The (10-11) surface plane of MnSn in P6/mmm, No. 191 (film thickness 4.2 Å) was studied in GGA-PBEsol, where its largest single-site spin moment (m_max) equals 3.367 μ_B. Within HSE, the (100) surface plane of GdZnAsO in P4/nmm, No. 129 (film thickness 7.9 Å) is found to have a largest single-site spin moment (m_max) of 6.852 μ_B. Cs2NpBr6 in Fm-3m, No. 225 was studied in HSE, where its largest single-site spin moment (m_max) equals 3.197 μ_B. MgZnPbMnO6 in R3, No. 146 was studied in HSE, where its largest single-site spin moment (m_max) equals 2.960 μ_B. Within GAM, the (110) surface plane of K2MnHgCl6 in P-1, No. 2 (film thickness 7.2 Å) (remark: not the ground state) is found to have a largest single-site spin moment (m_max) of 4.483 μ_B. EuI2 in P2_1/c, No. 14 was studied in TM, where its largest single-site spin moment (m_max) equals 6.581 μ_B. CaMoSiO5 in C2/c, No. 15 was studied in SCAN+rVV10, where its largest single-site spin moment (m_max) equals 1.738 μ_B. Within HSE, BaRhTeO6 in P312, No. 149 is found to have a largest single-site spin moment (m_max) of 0.574 μ_B. The (010) surface plane of MgVO3 in Cmcm, No. 63 (film thickness 5.1 Å) was studied in GGA-PBEsol, where its largest single-site spin moment (m_max) equals 0.716 μ_B. Tl2MnSnCl6 in R-3, No. 148 was studied in r²SCAN (remark: not the ground state), where its largest single-site spin moment (m_max) equals 4.539 μ_B. GdInO3 in P6_3cm, No. 185 was studied in r²SCAN, where its largest single-site spin moment (m_max) equals 6.750 μ_B. The (11-20) surface plane of CsYMnBr6 in P312, No. 149 (film thickness 14.0 Å) was studied in r²SCAN+rVV10, where its largest single-site spin moment (m_max) equals 4.604 μ_B. Measurements on RbCoCl3 (P63/mmc) find an ordered moment of 3.19 μB (for Co, give or take 0.14, the moment's component along c, at 1.5 K, by neutron diffraction, on a powder). hexagonal perovskite RbCoCl3 in P63/mmc was studied in r²SCAN+rVV10, where its largest single-site spin moment (m_max) equals 2.636 μ_B. Within HSE12s, the (100) surface plane of KGdTe4 in P4/nbm, No. 125 (film thickness 6.7 Å) is found to have a largest single-site spin moment (m_max) of 7.111 μ_B. When LiFeAs2O7 (C2) is measured, the ordered moment is 4.28 μB (for Fe, incommensurate spiral structure, neutron powder diffraction). LiFeAs2O7 in C2, No. 5 was studied in AM05, where its largest single-site spin moment (m_max) equals 3.951 μ_B. Within r²SCAN, a neutral La vacancy (V_La) (site 2 of 3) in La3LuO6 in Pm, No. 6 (supercell of 30 atoms) is found to have a largest single-site spin moment (m_max) of 0.658 μ_B. Within HISS, the (11-20) surface of MgLa2VO6 in R-3 (8.3 Å film) (remark: doubtful: the result may have an error that comes from the set-up or the analysis) is found to have a largest single-site spin moment (m_max) of 0.820 μ_B. Within r²SCAN, the (11-20) surface plane of CsCoF3 in P6_3/mmc, No. 194 (film thickness 9.3 Å) is found to have a largest single-site spin moment (m_max) of 2.678 μ_B. Within r²SCAN+D3(BJ)-ATM, substitutional S on the Br site (S_Br) in RbCaBrI2 in P2_1/m, No. 11 (1 out of 6) (remark: doubtful: the result may have an error that comes from the set-up or the analysis) is found to have a largest single-site spin moment (m_max) of 0.733 μ_B. BaFeTeO6 in P312 was studied in r²SCAN+rVV10 (remark: doubtful: the run may have ended in a false, metastable or unconverged electronic or spin state), where its largest single-site spin moment (m_max) equals 3.419 μ_B. Within HSE, the (10-10) surface plane of FeCo8Ni3 in P-31m, No. 162 (film thickness 11.1 Å) is found to have a largest single-site spin moment (m_max) of 3.259 μ_B. Within TASK, a free-standing 2D crystal of CrSeBr in Pmmn, No. 59 (2 ML) is found to have a largest single-site spin moment (m_max) of 3.485 μ_B. Within HSE, the (010) surface plane of FeF2 in Pbcn, No. 60 (film thickness 11.5 Å) (remark: not the ground state) is found to have a largest single-site spin moment (m_max) of 3.633 μ_B. Within HLE17, Cu4MnSi2S7 in P1, No. 1 is found to have a largest single-site spin moment (m_max) of 4.453 μ_B.